{"compound": "ScTcB2", "space_group": "Pnma", "method": "PBEsol, Reuss's bound at 300 K", "Reuss bulk modulus at 300 K by PBEsol [GPa]": 211.2}
{"compound": "L12 TiPt3", "space_group": "Pm-3m, cubic", "method": "PBEsol, Reuss's bound at 300 K", "Reuss bulk modulus at 300 K by PBEsol [GPa]": 256.4}
{"compound": "zircon-type thorium orthosilicate", "method": "PBEsol, Reuss's bound at 300 K", "Reuss bulk modulus at 300 K by PBEsol [GPa]": 167}
{"compound": "Fe4ZnB4", "space_group": "P-4m2, tetragonal", "method": "PBEsol, Reuss's bound at 300 K", "Reuss bulk modulus at 300 K by PBEsol [GPa]": 207.5}
{"compound": "antiperovskite Nd3PbN", "space_group": "Pm-3m, cubic", "method": "PBEsol, Reuss's bound at 300 K", "Reuss bulk modulus at 300 K by PBEsol [GPa]": 80.1}
{"compound": "B2 ScAg", "space_group": "Pm-3m, cubic", "method": "PBEsol, Reuss's bound at 300 K", "Reuss bulk modulus at 300 K by PBEsol [GPa]": 87}
{"compound": "TiP2OS6", "space_group": "Fdd2, orthorhombic", "method": "PBEsol, Reuss's bound at 300 K", "Reuss bulk modulus at 300 K by PBEsol [GPa]": 5.0}
{"compound": "Th2CN", "space_group": "R-3m, rhombohedral", "method": "PBEsol, Reuss's bound at 300 K", "Reuss bulk modulus at 300 K by PBEsol [GPa]": 163.9}
{"compound": "rock-salt TiC", "space_group": "Fm-3m", "method": "PBEsol, Reuss's bound at 300 K", "Reuss bulk modulus at 300 K by PBEsol [GPa]": 258.8, "observed": "bulk modulus = 240 GPa"}
{"compound": "Na2Mo3As3", "space_group": "P-6m2, hexagonal", "method": "PBEsol, Reuss's bound at 300 K", "Reuss bulk modulus at 300 K by PBEsol [GPa]": 32}
{"compound": "Hf3BN", "space_group": "R-3m, rhombohedral", "method": "PBEsol, Reuss's bound at 300 K", "Reuss bulk modulus at 300 K by PBEsol [GPa]": 177}
{"compound": "rock salt calcium monoselenide", "space_group": "Fm-3m, cubic", "method": "PBEsol, Reuss's bound at 300 K", "Reuss bulk modulus at 300 K by PBEsol [GPa]": 49.5, "observed": "bulk modulus = 51 GPa"}
{"compound": "ZnNi4O5", "space_group": "I4/m, tetragonal", "method": "PBEsol, Reuss's bound at 300 K", "Reuss bulk modulus at 300 K by PBEsol [GPa]": 203.4}
{"compound": "Rh2Te3", "space_group": "R-3c, rhombohedral", "method": "PBEsol, Reuss's bound at 300 K", "Reuss bulk modulus at 300 K by PBEsol [GPa]": 105}
{"compound": "HoPd5Ge", "space_group": "P4/mmm", "method": "PBEsol, Reuss's bound at 300 K", "Reuss bulk modulus at 300 K by PBEsol [GPa]": 145.6}
{"compound": "Sr2AuAs", "space_group": "Fm-3m, cubic", "method": "PBEsol, Reuss's bound at 300 K", "Reuss bulk modulus at 300 K by PBEsol [GPa]": 45.3}
{"compound": "LiW2O6", "space_group": "Immm, orthorhombic", "method": "PBEsol, Reuss's bound at 300 K", "Reuss bulk modulus at 300 K by PBEsol [GPa]": 107.4}
{"compound": "DyMg5CuAg3", "space_group": "P4mm", "method": "PBEsol, Reuss's bound at 300 K", "Reuss bulk modulus at 300 K by PBEsol [GPa]": 52.6}
{"compound": "Ti3Nb2Si3C", "space_group": "P6_3/mcm, hexagonal", "method": "PBEsol, Reuss's bound at 300 K", "Reuss bulk modulus at 300 K by PBEsol [GPa]": 177.3}
{"compound": "LiAg7", "space_group": "Fm-3m, cubic", "method": "PBEsol, Reuss's bound at 300 K", "Reuss bulk modulus at 300 K by PBEsol [GPa]": 94}
{"compound": "Ac4Sn3", "space_group": "I-43d", "method": "PBEsol, Reuss's bound at 300 K", "Reuss bulk modulus at 300 K by PBEsol [GPa]": 42.7}
{"compound": "ScReAl", "space_group": "Imma, orthorhombic", "method": "PBEsol, Reuss's bound at 300 K", "Reuss bulk modulus at 300 K by PBEsol [GPa]": 151.9}
{"compound": "LaRuPO", "space_group": "P4/nmm, tetragonal", "method": "PBEsol, Reuss's bound at 300 K", "Reuss bulk modulus at 300 K by PBEsol [GPa]": 106}
{"compound": "Nd3ThN4", "space_group": "Pm-3m, cubic", "method": "PBEsol, Reuss's bound at 300 K", "Reuss bulk modulus at 300 K by PBEsol [GPa]": 158}